Computed values

At the LDA level, the rhodium nickel silicide RhNiSi4 (space group R-3m) shows a V/N of 14 Å³/atom. At the HSE level, the hafnium oxide Hf6O (space group P-31m) (constrained to the Ti6O lattice) shows a theoretical energy gap of 0.0 eV. According to HSE, BaSrZnGa intermetallic (space group R3m) has a density of states N(E) averaged over approximately EF ± 0.2 eV of 0.891 states/eV per atom and an average Fermi velocity of 2.682 10⁵ m/s. According to GGA-PBEsol, the rhodium nickel germanide Rh2NiGe (space group P4/mmm) has an elastic Debye temperature θD of 395.5 K. At the GW (G₀W₀@HSE06) level, Sb2O3 (space group P21/c) ((010) plane strained biaxially by -3.6%) shows a theoretical energy gap of 3.6 eV. Experiment gives unstrained Sb2O3 (Fd-3m) an optical gap of 4.0 eV (roughly, for indirect transitions, at an unstated temperature, by optical measurements). At the GGA-PBEsol level, KZrO3 (space group C2/m) shows a frequency of the lowest Γ-point optical mode (negative values denote imaginary frequencies) of 93.66 cm⁻¹, a one-third of the trace of the high-frequency dielectric tensor of 3.961 and a polarization-averaged long-wavelength refractive index of 1.990. At the GGA-PBEsol level, AlSiCN (space group P3m1) ((11-20) plane strained biaxially by +3%) (remark: without LO-TO splitting) shows an ω_max(Γ) of 764 cm⁻¹. According to PBEsol+SOC, Ce3CrN (space group Pm-3m) (on the lattice of Ce3AlN) has a total magnetic moment per atom of 0.4 μ_B/atom. At the PBEsol+DMFT level, LaAuPd2 intermetallic (space group R3m) (constrained to the LaAuCu2 lattice) shows a theoretical energy gap of 0.0 eV. At the LDA level, Hf2CN4 (space group P-3m1) shows a V/N of 12 Å³/atom. At the GGA-PBEsol level, ordered CsCaSb0.5As0.5 (space group P4mm) shows a one-third of the trace of the high-frequency dielectric tensor of 6.378 and a polarization-averaged long-wavelength refractive index of 2.525. At the GAM level, Pt2Mo-type VNi2 (space group Immm) shows a V/N of 12 Å³/atom. Experimentally, it has a volume of 11.57 Å³/atom (diffraction). According to r²SCAN, the indium gallium aluminum arsenide InGaAlAs3 (space group Cc) has an effective mass of electrons of 0.07 m0. According to r²SCAN, ordered CdSnS0.5Se1.5 (space group P3m1) has a frequency of the lowest Γ-point optical mode (negative values denote imaginary frequencies) of -26.90 cm⁻¹. At the HSE level, AgZnAsO4 (space group I-4) shows a theoretical minimum direct band gap of 3.385 eV. According to MACE-MPA-0 (machine-learned potential), Ti4Mo3Pt intermetallic (space group Pmmm) has a V/N of 16 Å³/atom.